Simulation summary

Compound & Space group & Theory & Volume [Å³/atom] & measured \\
\hline
CrAs (chromium arsenide) & #194 & DFT-PBE & 16.3 & CrAs (Pnma): volume 15.57 Å³/atom (diffraction) \\
RbClF$_{2}$ & #123 & r2SCAN+rVV10 & 21.3 & - \\
Mn2GeO4 & I-4 & r2SCAN+U & 14.3 & - \\
CoAs (cobalt arsenide) & #62 & DFT-PBE & 13.5 & volume 13.52 Å³/atom (diffraction) \\